{"formula": "ordered Mg0.5Cd0.5S", "sg": "R-3m", "xc": "PBEsol", "formation enthalpy [eV/atom]": -0.8}
{"formula": "CuAuIn2Te4", "sg": "I-4", "xc": "N12", "formation enthalpy [eV/atom]": -0.2}
{"formula": "InAuAs2", "sg": "P2/m", "xc": "LDA", "remark": "doubtful: it includes the strain energy of another functional's geometry", "formation enthalpy [eV/atom]": -0.1}
{"formula": "CaZrSi2O7", "sg": "C2", "xc": "MACE-MPA-0 (machine-learned potential)", "formation enthalpy [eV/atom]": -3.2}
{"formula": "Zr2Ga", "sg": "I4/mmm", "xc": "HSE06", "remark": "doubtful: it includes the strain energy of another functional's geometry", "formation enthalpy [eV/atom]": -0.4, "experiment": "Zr2Ga (I4/mcm): formation enthalpy = -160.2 kJ/mol (powder, high-temperature direct synthesis calorimetry)"}
{"formula": "LaSc2NSe2", "sg": "P-3m1", "xc": "r²SCAN", "formation enthalpy [eV/atom]": -1.8}
{"formula": "CaHfP", "sg": "P4/nmm", "xc": "r2SCAN+rVV10", "formation enthalpy [eV/atom]": -1.0}
{"formula": "RaGa2H6", "sg": "R3m", "xc": "r2SCAN+D3(BJ)", "formation enthalpy [eV/atom]": -0.2}
{"formula": "ordered Sc0.5In0.5N", "sg": "P4mm", "xc": "PBEsol", "formation enthalpy [eV/atom]": -0.9}
{"formula": "YNi4Ge", "sg": "Cmmm", "xc": "HSE06", "formation enthalpy [eV/atom]": -0.5}
{"formula": "Cs2AgCl", "sg": "Cmcm", "xc": "r²SCAN", "formation enthalpy [eV/atom]": -1.1}
{"formula": "CoAl", "sg": "P4/mmm", "xc": "MACE-MPA-0 (machine-learned potential)", "formation enthalpy [eV/atom]": -0.6, "experiment": "CoAl (cubic, Pm-3m): formation enthalpy = -110.5 kJ/mol (298 K)"}
{"formula": "Na2CdS2", "sg": "P3m1", "xc": "r²SCAN", "formation enthalpy [eV/atom]": -1.1}
{"formula": "WRuNi2", "sg": "P4/mmm", "xc": "MS2", "remark": "doubtful: it includes the strain energy of another functional's geometry", "formation enthalpy [eV/atom]": 0.0}
{"formula": "Ga4AlP3NSb", "sg": "Cm", "xc": "r²SCAN", "formation enthalpy [eV/atom]": -0.4}
{"formula": "Ba5Au2O8", "sg": "I4/mmm", "xc": "MACE-MPA-0 (machine-learned potential)", "formation enthalpy [eV/atom]": -2.0}
{"formula": "VMoC2", "sg": "R3m", "xc": "mBEEF", "formation enthalpy [eV/atom]": -0.3}
{"formula": "CoZnSn2O6", "sg": "R3", "xc": "r²SCAN", "formation enthalpy [eV/atom]": -1.6}
{"formula": "VMoN2", "sg": "P-3m1", "xc": "PBEsol", "remark": "doubtful: two programs disagree under PBEsol", "formation enthalpy [eV/atom]": -0.9}
{"formula": "BeZnPb2Sb3P", "sg": "P1", "xc": "SG4", "remark": "doubtful: it includes the strain energy of another functional's geometry", "formation enthalpy [eV/atom]": 0.2}
{"formula": "Y2Cu6B", "sg": "Fm-3m", "xc": "PBEsol", "formation enthalpy [eV/atom]": 0.0}
{"formula": "SrN3Cl", "sg": "P2_1/m", "xc": "vdW-DF-cx", "formation enthalpy [eV/atom]": -1.3}
{"formula": "CaGa4P4S", "sg": "R3m", "xc": "r²SCAN", "formation enthalpy [eV/atom]": -0.7}
{"formula": "CaZr2Ni2", "sg": "I4/mmm", "xc": "r2SCAN+rVV10", "formation enthalpy [eV/atom]": -0.1}
{"formula": "SnSiC2", "sg": "Cm", "xc": "HSE06", "formation enthalpy [eV/atom]": 0.7}
{"formula": "Al3BNP3", "sg": "Cm", "xc": "HSE06", "formation enthalpy [eV/atom]": -0.5}
{"formula": "Co4AsP3SeS3", "sg": "R3", "xc": "HSE06", "formation enthalpy [eV/atom]": -0.5}
{"formula": "RhPt2Zn", "sg": "Cmmm", "xc": "rev-vdW-DF2", "formation enthalpy [eV/atom]": -0.3}
{"formula": "Cu4Sb", "sg": "I4/m", "xc": "r²SCAN", "formation enthalpy [eV/atom]": 0.1}
{"formula": "BaAuIn2Ge", "sg": "I4mm", "xc": "LDA", "formation enthalpy [eV/atom]": -0.6}
{"formula": "YN", "sg": "P6_3/mmc", "xc": "RPA@r2SCAN", "formation enthalpy [eV/atom]": -1.8, "experiment": "YN (fcc, Fm-3m): formation enthalpy = -71.5 kcal/mol, or -1.55 eV/atom (298 K)"}
{"formula": "ordered ZrSe1.75S0.25", "sg": "Cm", "xc": "BEEF-vdW", "formation enthalpy [eV/atom]": -1.4}